Simulation summary

Crystal	Symmetry	Theory	Volume [Å³ per atom]	measured
Ga$_{8}$Rh$_{3}$La$_{3}$	Immm	r2SCAN	19.3	-
TeSe$_{2}$	P2	r2SCAN+rVV10	29.2	-
Ce6Mg23As	Fm-3m	r2SCAN	25.8	volume 25.79 Å³/atom (298 K, diffraction)
BaHfS3	Pnma	r2SCAN	24.5	-
AgY$_{5}$S$_{4}$	C2/m	r2SCAN	22.1	-
PdRhV$_{2}$	P4/mmm	r2SCAN	13.8	-
CuBiGe$_{2}$S$_{6}$	C2/c	r2SCAN	23.0	-
Na$_{2}$PtSe$_{2}$O$_{6}$	C2/m	r2SCAN	15.8	-